crystal, space group, case, theory, remark, result, measured
GaAl3As4, Cm, Cm order with 46% unlike pairs, GFN1-xTB (tight binding), -, energy relative to the Cm order with 42% unlike pairs -1.146 meV/atom, -
MgHgS2, R3m, -0.8% uniaxial strain along [11-20], HSE06@PBE, -, computed band gap 1.76 eV, -
tetragonal BaO2, I4/mmm, -, DFT-PBE, -, lowest optical phonon at the zone centre (negative if imaginary) 131.7 cm⁻¹; mean electronic relative permittivity 3.526; long-wavelength refractive index (mean over directions) 1.878; birefringence (extraordinary less ordinary index) 0.059, "refractive index 1.775 (at 589 nm, middle principal value)"
SnGeS2, Pmc21, -, GW (G0W0 from PBE), -, computed band gap 1.19 eV, -
InBAsP, Pmm2, -, TPSS, -, density of states within about 0.2 eV of the Fermi level 0.281 states/eV per atom, -
CsO, Immm, -, HSE06@PBE, -, computed smallest direct gap 3.509 eV, -
delafossite AuAlO2, R-3m, -, DFT-PBE, without LO-TO splitting, highest zone-center phonon frequency 572 cm⁻¹, -
CdSc2SnO6, P-6m2, -, DFT-r2SCAN, -, volume 13.2 Å³ per atom, -
hexagonal Na3Sb, P63/mmc, +1.6% biaxial strain in the (0001) plane, RPBE, -, volume 32.0 Å³ per atom, unstrained Na3Sb (P63/mmc): volume 29.48 Å³/atom (diffraction)
AgNiCu2, Cm, -, SevenNet-0 (machine-learned potential), -, lowest optical phonon at the zone centre (negative if imaginary) 83.81 cm⁻¹, -
half-Heusler LuNiBi, -, -, PW91, -, computed band gap 0.00 eV, -
Sn2GeSiO8, P2/m, -, DFT-r2SCAN, -, volume 10.3 Å³ per atom, -
NbSnS2Se2, P3m1, -, PBE+D3(BJ), -, volume 21.8 Å³ per atom, -
romarchite (SnO), -, -, DFT (LDA), -, volume 16.7 Å³ per atom, "volume 18.13 Å³/atom (296 K, diffraction)"
K2NiF4-type La2NiO4, -, -, DFT-PBE, -, volume 13.5 Å³ per atom, volume 13.52 Å³/atom (diffraction)
Fe2Co2PtNi, P4mm, -, MACE-MPA-0 (machine-learned potential), -, formation energy -0.05 eV per atom, -
BiAsSb6Se12, Pm, -1% biaxial strain in the (001) plane, PBE+D3(BJ), -, volume 25.8 Å³ per atom, -
Zn2PbGeO6, R3, -, MACE-MPA-0 (machine-learned potential), -, formation energy -1.41 eV per atom, -
Ni2GeO4, Fd-3m, -1.6% biaxial strain in the (001) plane, DFT-PBEsol, -, "hole mass (harmonic mean over directions) 1.657 m_e; largest spin moment on one atom 1.536 μB; energy relative to the unstrained cell 5.144 meV/atom; mean in-plane stress, positive in tension -5.079 GPa", "unstrained Ni2GeO4 (spinel, Fd-3m): ordered moment 2.2 μB (for Ni, neutron diffraction)"
LuBiAl2O6, R3, "(0001) plane strained biaxially by +2.4%, remaining dimensions unchanged", mBJ, -, mean electron effective mass 0.52 electron masses, -
HfWC, P3m1, -, DFT-PBEsol, -, density 15.04 g/cm³; mean distance to the nearest neighbour 2.172 Å; lattice constant a 3.093 Å; lattice constant c 4.988 Å; mean distance from the W site to its 3 nearest neighbours 2.141 Å, -
Sr3VMoO7, I4mm, -, WC, -, net magnetic moment 0.05 μB per atom, -
TiSi3O8, C2/m, -, SevenNet-l3i5 (machine-learned potential), -, volume 8.6 Å³ per atom, -
Hf2Zr3O10, R-3m, -, SevenNet-l3i5+D3(BJ) (machine-learned potential), without LO-TO splitting, highest zone-center phonon frequency 624 cm⁻¹, -
ZrWHfC3, P3m1, at the lattice parameters of ZrWTaC3, revPBE, -, computed band gap 0.00 eV, -
TiSiO4, Cmmm, -, DFT-PBEsol, -, hole mass (harmonic mean over directions) 1.752 m_e; shear modulus (Hill average) 149.7 GPa; Young's modulus (Hill average) 375.9 GPa; Poisson's ratio (Hill average) 0.256; longitudinal speed of sound in a polycrystal 10.36 km/s, -
CuCoPtNi, Pmmm, -, optB88-vdW, doubtful, mean Fermi velocity 2.321 10⁵ m/s, -
fluorite-type Al2Cu, -, -, PET-OMAD-S (machine-learned potential), -, lowest optical phonon at the zone centre (negative if imaginary) 260.2 cm⁻¹, -
Mg2ZnO3, P-3m1, uniaxial strain ∥ [0001]: -1.5%, PET-OMat-S (machine-learned potential), -, "energy relative to the unstrained cell 1.972 meV/atom; uniaxial stress, positive in tension -4.223 GPa", -
B20 RuGe, -, +1.5% equibiaxial strain in (001), MACE-MPA-0+D3(BJ) (machine-learned potential), -, "energy relative to the unstrained cell 5.320 meV/atom; mean in-plane stress, positive in tension 3.913 GPa", -
Pb3HfZr2O9, Cmmm, -, DFT-r2SCAN, -, formation energy -2.75 eV per atom, -
Er3V11B4, P6/mmm, -, DFT-PBE, -, volume 14.4 Å³ per atom, -